Within HSE06, RbCuHgS₂ (I4̄m2) is found to have a calculated Eg of 1.58 eV.
Within r²SCAN, Au3BO3 (R-3c) is found to have a G-modulus of 24 GPa and a tensile modulus of 65 GPa.
Cs2PtHg (P-3m1) was studied in r²SCAN, where its density equals 6.71 g/cm³, its energy relative to competing phases equals -15 meV atom⁻¹, its crystal binding energy relative to isolated atoms equals 2.13 eV atom⁻¹ and its N(EF) equals 0.35 per eV per atom.
SrFe₂OS₂ (Pmmn) was studied in r²SCAN, where its density equals 4.13 g/cm³, its energy relative to competing phases equals -6 meV atom⁻¹ and its crystal binding energy relative to isolated atoms equals 4.80 eV atom⁻¹.
TlRhTeBr₂ (C2/m) was studied in r2SCAN+rVV10, where its volume per atom equals 27.4 Å3/atom.
Within r²SCAN, UNpMnB6 (Pbam) is found to have a volume per atom of 10.4 Å3/atom.
Ag₂AuIn₄Pb₂ (I4/mmm) was studied in r²SCAN, where its volume per atom equals 25.5 Å3/atom.
MnZrF₆ (Imma) was studied in r²SCAN, where its magnetization M equals 0.00 μB per atom.
Within r²SCAN, Lu₂ZrO₃F₄ (C2) (gap: HSE06, wavelength: 589, thickness: 500) is found to have a calculated Kane energy EP of the lowest direct interband transition of 0.12 eV.
MgZrIn₂ (P4/mmm) was studied in r²SCAN, where its G-modulus equals 13 GPa and its tensile modulus equals 38 GPa.
LuReB4 (Cmmm) was studied in r²SCAN, where its density equals 11.18 g/cm³, its crystal binding energy relative to isolated atoms equals 6.74 eV atom⁻¹ and its N(EF) equals 0.302 per eV per atom.
RhPb₂ (Fddd) was studied in r²SCAN, where its volume per atom equals 22.5 Å3/atom. Experimentally, RhPb2 (I4/mcm) has a volume of 21.64 Å³/atom (diffraction).